Within PET-MAD-S 1.6 (machine-learned potential), Mg₃NH₃ (Pm-3m, no. 221) is found to have a volume of 10.4 Å3/atom.
Within PET-OMat-S (machine-learned potential), GeY₂S₄ (I-4m2, no. 119) is found to have a volume of 23.8 Å3/atom.
hcp Rb (P63/mmc) was studied in SevenNet-l3i5 (machine-learned potential), where its volume equals 91.4 Å3/atom. When Rb (Im-3m) is measured, the volume is 88.56 Å³/atom (90 K, diffraction).
Within r2SCAN meta-GGA, PdPtGeSi (Pm, no. 6) (-3.6% uniaxial strain along [001]) is found to have a volume of 15.5 Å3/atom.
Within PBE+D3(BJ), Pt2ZrS5Se (P3m1) is found to have a volume of 19.3 Å3/atom.
ordered Ge₀.₇₅Sn₀.₂₅ (P2₁/m, no. 11) (-0.8% biaxial strain in the (001) plane) was studied in PET-OMAD-S (machine-learned potential), where its volume equals 25.4 Å3/atom.
ordered ZnTe₀.₇₅Se₀.₂₅ (P-43m, no. 215) was studied in GGA-PBEsol, where its volume equals 26.5 Å3/atom.
Within MACE-MPA-0 (machine-learned potential), BiNiO3 (R3c) (+0.8% biaxial strain in the (0001) plane) (remark: doubtful: it relaxed to a cell whose proportions differ from the given one's by over 8%) is found to have a volume of 12.8 Å3/atom.
Within GGA-PBE, α-quartz beryllium fluoride (P3₁21, no. 152) is found to have a volume of 12.1 Å3/atom. Experiment gives BeF2 (P3121) a volume of 11.21 Å³/atom (100 K, diffraction).
AsF5 (I4/m) (+0.8% biaxial strain in the (001) plane) was studied in PBE+D3(BJ) (remark: doubtful), where its volume equals 13.9 Å3/atom. As measured, unstrained AsF5 (P63/mmc) has a volume of 15.42 Å³/atom (diffraction).
A15 Cr₃Pt (started as P42/mmc) was studied in rVV10, where its volume equals 12.9 Å3/atom. Experiment gives Cr3Pt (Pm-3n) a volume of 13.08 Å³/atom (diffraction).
Within GGA-PBEsol, CdZnSe2 (P3m1) is found to have a volume of 25.2 Å3/atom.
Si₅C₃ (P-43m, no. 215) was studied in r2SCAN meta-GGA, where its volume equals 12.5 Å3/atom.
ordered GaSe₀.₅S₀.₅ (P6₃mc, no. 186) (-0.5% biaxial strain in the (0001) plane) was studied in PBE+D3(BJ), where its volume equals 22.8 Å3/atom.
Within GGA-PBE, MnNiInSn (F-43m, no. 216) is found to have a volume of 18.3 Å3/atom.
Within PBE+SOC, cubic perovskite cesium tin fluoride is found to have a volume of 22.2 Å3/atom. In the lab, CsSnF3 (P21/c) shows a volume of 22.72 Å³/atom (296 K, diffraction).
Within DFT-LDA, ordered AlAs₀.₂₅Sb₀.₇₅ (Cmmm, no. 65) (at 6 GPa) is found to have a volume of 18.9 Å3/atom.
In₂GaTe₂Se (Immm, no. 71) (at 1 GPa) was studied in GGA-PBEsol, where its volume equals 25.8 Å3/atom.
Within GFN1-xTB (tight binding), Mo2SSe3 (P-3m1) (-0.75% biaxial strain in the (0001) plane) (remark: doubtful: it relaxed to a cell whose proportions differ from the given one's by over 8%) is found to have a volume of 19.4 Å3/atom.
MgZnSe2 (P3m1) (-1.6% biaxial strain in the (0001) plane) was studied in vdW-DF-cx, where its volume equals 24.7 Å3/atom.
ordered Ba₀.₅Sr₀.₅TiO₃ (P4/mmm, no. 123) was studied in rigid-ion Morse (force field), where its volume equals 12.4 Å3/atom.
Within MACE-MPA-0 (machine-learned potential), Zr₃CN₂ (P-3m1, no. 164) (+0.75% uniaxial strain along [1-100]) is found to have a volume of 12.5 Å3/atom.
Within DFT-LDA, α-cristobalite silicon dioxide is found to have a volume of 13.7 Å3/atom. Experiment gives SiO2 (P41212) a volume of 14.36 Å³/atom (301 K, diffraction).
Within MACE-MPA-0 (machine-learned potential), CoNiCu (I4mm) is found to have a volume of 11.3 Å3/atom.